We ran DFT (r2SCAN) on tetragonal OSc2TiZr (P4/mmm, no. 123) and found that its atomic volume is 17.6 Å^3/atom.

When hexagonal AlNbPt (P63/mmc, no. 194) is calculated with DFT (r2SCAN), the atomic volume is 15.8 Å^3/atom.

When ZrTa2Sn (Cmcm) is calculated with DFT (r2SCAN), the atomic volume is 20.5 Å^3/atom.

In experiments on Co3TeO6 (C2/c), the volume is 11.28 Å³/atom (292 K, diffraction). We ran r2SCAN+U on rhombohedral cobalt orthotellurate (R3, no. 146) and found that its atomic volume is 10.8 Å^3/atom.

When monoclinic AlZn11Zr (C2/m, no. 12) is calculated with DFT (r2SCAN), the atomic volume is 14.7 Å^3/atom.

We ran r2SCAN+rVV10 on orthorhombic MgNa2Sb2Zn (Ibam, no. 72) and found that its atomic volume is 25.4 Å^3/atom.

We ran DFT (r2SCAN) on ZrNb3Al2C2 (P3m1) and found that its atomic volume is 15.2 Å^3/atom.

When tetragonal MgRu4V3 (P4/mmm, no. 123) is calculated with DFT (r2SCAN), the atomic volume is 13.8 Å^3/atom.

When KNaWS4 (P21/m) is calculated with r2SCAN+rVV10, the atomic volume is 26.3 Å^3/atom.

When LaEuPd2 (Amm2) is calculated with DFT (r2SCAN), the atomic volume is 25.2 Å^3/atom.

We ran DFT (r2SCAN) on PrCu2Ge2 (I4/mmm) and found that its atomic volume is 17.7 Å^3/atom.

When triclinic AlMn8Sc3 (P1, no. 1) is calculated with DFT (r2SCAN), the atomic volume is 16.5 Å^3/atom.

When NaSr2CrF8 (P21/c) is measured, the volume is 13.91 Å³/atom (diffraction). We ran r2SCAN+U on NaSr2CrF8 (P21/c) and found that its atomic volume is 13.8 Å^3/atom.

We ran DFT (r2SCAN) on tetragonal Al2CoIr2MnV2 (P-4m2, no. 115) and found that its atomic volume is 13.2 Å^3/atom.

We ran DFT (r2SCAN) on rhombohedral ordered W0.25Mo0.75 (R-3m, no. 166) and found that its atomic volume is 15.7 Å^3/atom.

We ran DFT (r2SCAN) on Mg11Pt4In9 (Cmmm) and found that its atomic volume is 20.5 Å^3/atom.